Within r2SCAN, orthorhombic Hf1 Ni1 Ti1 [Cmcm, #63] is found to have a d ln M/d ln V of 15.0 and an incompressibility K of 141 GPa.
Within r2SCAN+rVV10, VWSe4 [P-6m2] is found to have a d ln M/d ln V of 0.56 and an incompressibility K of 36.4 GPa.
CeIr2Si2 [P4/nmm] was studied in r2SCAN, where its d ln M/d ln V equals 2.98 and its incompressibility K equals 175 GPa.
La6AuSi2 [Immm] was studied in r2SCAN, where its d ln M/d ln V equals 2.60 and its incompressibility K equals 44.3 GPa.
orthorhombic In2 La1 [Imma, #74] was studied in r2SCAN, where its d ln M/d ln V equals 0.27 and its incompressibility K equals 56.7 GPa.
Within r2SCAN, tetragonal Cr4 Mo1 [I4/m, #87] is found to have a d ln M/d ln V of 2.20 and an incompressibility K of 120 GPa.
orthorhombic Si1 Te4 V4 [Pbam, #55] was studied in r2SCAN+rVV10, where its d ln M/d ln V equals 7.59 and its incompressibility K equals 21.6 GPa.
Cu2IrO5 [C2/c] was studied in r2SCAN, where its d ln M/d ln V equals -0.94 and its incompressibility K equals 149 GPa.
hexagonal B6 Mo1 Zr2 [P6/mmm, #191] was studied in r2SCAN, where its d ln M/d ln V equals 1.85 and its incompressibility K equals 258 GPa.
Within r2SCAN, rhombohedral Nb3 Sn2 Ti3 [R32, #155] is found to have a d ln M/d ln V of 3.56 and an incompressibility K of 142 GPa.
Within r2SCAN, Zr3Ti2Zn3 [Immm] is found to have a d ln M/d ln V of 2.00 and an incompressibility K of 111 GPa.
ZrFe2Al5 [Cmme] was studied in r2SCAN, where its d ln M/d ln V equals 1.20 and its incompressibility K equals 117 GPa.
Within r2SCAN, marcasite-type CrSb2 is found to have a d ln M/d ln V of 0.93 and an incompressibility K of 66.5 GPa. Experimentally, CrSb2 (I4/mcm) has a bulk modulus of 77 GPa (synchrotron powder XRD in a diamond anvil cell).
tetragonal Ge4 Ir3 La2 V1 [P-4m2, #115] was studied in r2SCAN, where its d ln M/d ln V equals 0.82 and its incompressibility K equals 141 GPa.
Within r2SCAN, orthorhombic Au2 In2 Sc3 [Cmmm, #65] is found to have a d ln M/d ln V of 0.36 and an incompressibility K of 83.4 GPa.
hilgardite-type Eu2B5O9Br was studied in r2SCAN, where its d ln M/d ln V equals 0.00 and its incompressibility K equals 74.9 GPa.